Simulation summary

Crystal; Space group; Functional; Mean atomic volume [Å3/atom]; measured
Cu3O4Si; No. 121; r2SCAN+U; 11; -
AlAu2Pr; No. 62; r²SCAN; 21; -
Cs2Li3Br5; C2/m; r2SCAN+rVV10; 30; -
Fe2Ir3; I4/mmm; r²SCAN; 13; -
CaO2Sr; No. 123; r²SCAN; 16; -
Li2ZrS3; C2/m; r²SCAN; 18; -
As3Cd4Cs; No. 123; HSE; 28; volume 27.29 Å³/atom (200 K, diffraction)
O3ScV; No. 73; r2SCAN+U; 11; -
F6Li3V; No. 33; r2SCAN+U; 10; F6Li3V (C2/c): volume 10.46 Å³/atom (diffraction)
Co2Al5; P63/mmc; GGA-PBEsol; 13; volume 13.67 Å³/atom (diffraction)
PTi3; No. 86; r²SCAN; 15; -
Ni10ZnP3; P-3m1; r²SCAN; 11; volume 11.34 Å³/atom (diffraction)
Ca4H5N; No. 166; r2SCAN+rVV10; 13; -
Rh2AgZn3; Cmmm; r²SCAN; 14; -
BiMnVO5; P21/c; r2SCAN+U; 15; -
ullmannite-type IrSbSe; P213; HSE; 20; -
NiSeO4; Cmcm; r2SCAN+U; 12; volume 11.58 Å³/atom (diffraction)
Mn4O12Sm3Sr; No. 6; r²SCAN; 11; -
BO6V3; No. 62; r2SCAN+U; 10; -
Nd6O12Ru; No. 148; r²SCAN; 15; -
Dy6Mn23; Fm-3m; r²SCAN; 18; -
Mg2Sn2AsP3; C2; r²SCAN; 26; -
BaCdOSe; No. 63; r²SCAN; 23; -
In2SeSn; No. 122; HSE; 33; -